Simulation summary

tetragonal WFe$_{2}$Ni [#123] by LDA (remark: doubtful) -> polycrystalline shear modulus in the Voigt-Reuss-Hill approximation 172.2 GPa, Hill-averaged Young's modulus 439.0 GPa, stiffness matrix element C11 500.2 GPa, stiffness matrix element C12 206.9 GPa, stiffness matrix element C13 263.7 GPa, stiffness matrix element C33 453.6 GPa
alpha-TeO2 [P41212], +1% biaxial strain in the (001) plane by LAK -> harmonic mean of the directional hole effective masses 2.370 m_e, median ħω of optical transitions 6.713 eV, E(ε) − E(0) 0.496 meV per atom, avg. in-plane stress (+ = tension) 0.884 GPa
Cs2RbCrF6 [Fm-3m] by HSEsol -> ν$_{H}$ 0.318, polycrystalline longitudinal sound velocity 3.635 km s⁻¹, polycrystalline shear wave velocity 1.880 km s⁻¹, Debye temperature from elastic constants 235.7 K
Sr3NiSb2O9 [P-3m1] by r²SCAN -> maximum local spin moment 1.687 μ_B
tetragonal ScMn$_{2}$Al$_{4}$ [#139], with the lattice vectors of ScMn$_{2}$Ga$_{4}$ by r²SCAN -> stiffness matrix element C13 13.50 GPa, stiffness matrix element C33 221.2 GPa, stiffness matrix element C44 61.66 GPa, maximum local spin moment 3.013 μ_B, ν$_{H}$ 0.176, polycrystalline longitudinal sound velocity 6.790 km s⁻¹
Y3Fe2B2N3 [I4/mmm], no spin by GGA-PBEsol -> cell volume per atom 11.7 A^3/atom
monoclinic Cu$_{2}$ZnSiS$_{4}$ [#7], (001) in-plane biaxial strain of -4.5% by GGA-PBEsol -> conduction-band effective mass 0.37 m_e
tetragonal Na$_{5}$CuN$_{2}$ [#139], +1% [001] uniaxial strain, lateral dimensions fixed by mBEEF -> electronic density of states near the Fermi level (within about 0.2 eV) 0.312 states/eV per atom, E(ε) − E(0) 0.551 meV per atom, uniaxial tensile stress (negative in compression) 1.204 GPa
rhombohedral AgRhSe$_{2}$ [#166] by GGA-PBEsol -> cell volume per atom 18.7 A^3/atom
rhombohedral BaSrRhGe [#160], (0001) in-plane biaxial strain of -2% by r²SCAN -> perpendicular strain ε$_{⊥}$ along the (0001) normal 0.597 %
triclinic C$_{4}$H$_{5}$N$_{3}$O$_{2}$ [#1], -1.5% strain applied along the [100] axis by r2SCAN+rVV10 -> conduction-band effective mass 3.19 m_e
monoclinic Te$_{2}$I [#12] by HSE06+D3 -> lattice parameter along the a axis 14.87 Å, b lattice parameter 4.131 Å, lattice parameter c 8.584 Å, density 5.361 g/cc, mean nearest-neighbour (NN) spacing 2.924 Å, β (conventional cell) 116.1 deg; vs observed: Te2I (Pnma): density 5.88 g/cm³ (single crystal, X-ray density, X-ray diffraction)
orthorhombic Y$_{2}$Al$_{3}$ [#63] by PET-OMat-S (machine-learned potential) -> polycrystalline shear modulus in the Voigt-Reuss-Hill approximation 37.92 GPa, Hill-averaged Young's modulus 93.53 GPa, ν$_{H}$ 0.233, polycrystalline longitudinal sound velocity 5.341 km s⁻¹, polycrystalline shear wave velocity 3.150 km s⁻¹, Debye temperature from elastic constants 368.1 K
CoPdNi3 [Imm2], +2.4% uniaxial strain along [001] by r²SCAN -> total magnetic moment per atom 0.89 μB per atom
monoclinic Ca$_{4}$Ni$_{4}$Al [#12], (010) in-plane biaxial strain of +0.75% by r²SCAN -> lattice parameter along the a axis 10.67 Å, b lattice parameter 4.084 Å, lattice parameter c 8.962 Å, density 3.778 g/cc, mean nearest-neighbour (NN) spacing 2.592 Å, d$_{min}$(Ni–first shell) 2.316 Å
orthorhombic B$_{4}$BiAsSb$_{2}$ [#38], (001) plane strained biaxially by +1.6%, remaining dimensions unchanged by evGW0@r2SCAN -> theoretical direct gap E$_{g}$,dir 0.947 eV, median ħω of optical transitions 5.131 eV
hexagonal HfTiP [#189] by LAK -> ΔH$_{f}$ -1.09 eV atom⁻¹
HfFe4Al8 [I4/mmm], at 5 GPa by PBEsol+SOC -> theoretical band-gap energy 0.00 eV
AgCu6 [R-3m] by MACE-MPA-0 (machine-learned potential) -> cell volume per atom 13.0 A^3/atom
PbSb2O6 [P-31m] by MACE-MPA-0 (machine-learned potential) -> cell volume per atom 15.3 A^3/atom; vs observed: volume 14.54 Å³/atom (diffraction)
cubic TiFeRhGe [#216], with the lattice vectors of MnFeRhGe by WC -> total magnetic moment per atom 0.25 μB per atom
monoclinic Co$_{2}$Fe$_{4}$Ni$_{3}$ [#12] by PET-OMat-S (machine-learned potential) -> ΔH$_{f}$ 0.02 eV atom⁻¹
VPt5 [P4/mmm] by MS1 -> theoretical band-gap energy 0.00 eV
tetragonal V$_{2}$Co$_{4}$PtGeSi$_{4}$ [#107], under an applied pressure of 10 GPa by GGA-PBEsol -> theoretical band-gap energy 0.00 eV